{"formula": "Bi2Te2S", "sg": "#12", "xc": "rev-vdW-DF2", "volume [Å³/atom]": 32, "measured": "Bi2Te2S (R-3m): volume = 32.48 Å³/atom (diffraction)"}
{"formula": "LaAuAs", "case": "(11-20) film, about 9 Å thick (on the ordered crystal's own axes), with Ni for the outermost Au", "xc": "WC", "electronic density of states near the Fermi level (within about 0.2 eV) [states/eV per atom]": 0.501}
{"formula": "Mg3Ag3Zn2", "sg": "Immm", "case": "(100) surface, 8.3 Å film", "xc": "DFT (PBEsol)", "surface energy γ [J/m²]": 1.1}
{"formula": "Sc5RhAu4", "sg": "P4/mmm", "case": "neutral Au vacancy (14-fold site), 40-atom cell", "xc": "r2SCAN meta-GGA", "remark": "doubtful: the result may have an error that comes from the set-up or the analysis", "mean outward displacement of first-shell atoms from the defect site [angstrom]": -0.044}
{"formula": "CV2", "sg": "#164", "xc": "DFT (PBEsol)", "electronic density of states near the Fermi level (within about 0.4 eV) [states/eV per atom]": 0.620}
{"formula": "TiRuRhZn", "case": "(110) film, about 8 Å thick, with Ir for the outermost Rh", "xc": "vdW-DF-cx", "workfunction [eV]": 4.4}
{"formula": "BaIn intermetallic", "sg": "#63", "case": "(001) facet, d_slab = 11.0 Å", "xc": "DFT-LDA", "workfunction [eV]": 2.7}
{"formula": "manganese antimonide (MnSb2)", "sg": "#205", "xc": "r2SCAN meta-GGA", "enthalpy of formation [eV/atom]": -0.1}
{"formula": "Ni10Si2SeS3", "sg": "#38", "xc": "SevenNet-0 (machine-learned potential)", "remark": "doubtful: it includes the strain energy of another functional's geometry", "enthalpy of formation [eV/atom]": -0.4}
{"formula": "Zr2N2O (101) surface", "sg": "#139", "case": "d_slab = 11.3 Å", "xc": "GAM", "EA [eV]": 2.8}
{"formula": "Ti3TaNb2GeSi2", "sg": "#38", "xc": "r2SCAN meta-GGA", "electronic density of states near the Fermi level (within about 0.4 eV) [states/eV per atom]": 0.736, "shear modulus (VRH average) [GPa]": 91.75, "VRH-averaged elastic modulus E [GPa]": 234.9, "mixing energy relative to Ti3Nb3GeSi2 and Ti3Ta3GeSi2 in the P-62m structure [meV per atom]": -0.148, "ν (Hill average)": 0.280, "polycrystalline longitudinal sound velocity [km/s]": 6.381}
{"formula": "Fe3Pd13 intermetallic", "sg": "#38", "xc": "r2SCAN meta-GGA", "electronic density of states near the Fermi level (within about 0.4 eV) [states/eV per atom]": 0.729, "spin polarization P close to the Fermi level [%]": -47.94, "maximum local spin moment [Bohr magnetons]": 3.580}
{"formula": "Mg3V2O8", "sg": "Cmce", "case": "Ti substituting for V, 1 in 4", "xc": "r2SCAN meta-GGA", "unit-cell parameter a [angstrom]": 6.086, "cell parameter along the b axis [angstrom]": 11.40, "length of lattice vector c [angstrom]": 8.371, "average distance from the dopant site to its 4 nearest neighbors [angstrom]": 1.826, "relative change in volume per atom [%]": 1.557}
{"formula": "Sn2Si3C2Ge3", "sg": "#5", "case": "iron atom occupying a tin lattice site (Fe(Sn)), 1 out of 6", "xc": "BLYP", "net spin magnetization integrated over the cell [Bohr magnetons]": 2.001, "maximum local spin moment [Bohr magnetons]": 2.146}
{"formula": "RhSbSe4", "sg": "#12", "case": "free-standing 2D crystal, layer count 1", "xc": "r²SCAN+D3(BJ)", "EA [eV]": 4.9}
{"formula": "MgRuIn2 intermetallic", "sg": "#63", "xc": "HSE06 hybrid DFT", "computed energy band gap [eV]": 0.0}